DFT results

TM gives CaLiAl (P-62m) (on the lattice of CaMgAl) (remark: doubtful) a near-Fermi-level density of states (DOS, window half-width ≈ 0.2 eV) of 0.979 states/eV per atom.

In the lab, NbN (P63/mmc) shows a volume of 10.55 Å³/atom (diffraction). GGA-PBEsol predicts that delta′-niobium(III) nitride (No. 194) has a V/N of 10.4 Å^3/atom.

r2SCAN meta-GGA gives YCoRuP₂ (No. 22) a near-Fermi-level density of states (DOS, window half-width ≈ 0.4 eV) of 0.471 states/eV per atom, a highest Γ-point phonon frequency of the simulation cell of 439.1 cm-1 and an YCo₂P₂–YRu₂P₂ mixing energy (I4/mmm endmembers as reference) of 60.57 meV/atom.

HSE06 hybrid DFT predicts that TiPd3Au2 (Cmmm) (remark: without LO-TO splitting) has an ω_max(Γ) of 219 cm-1.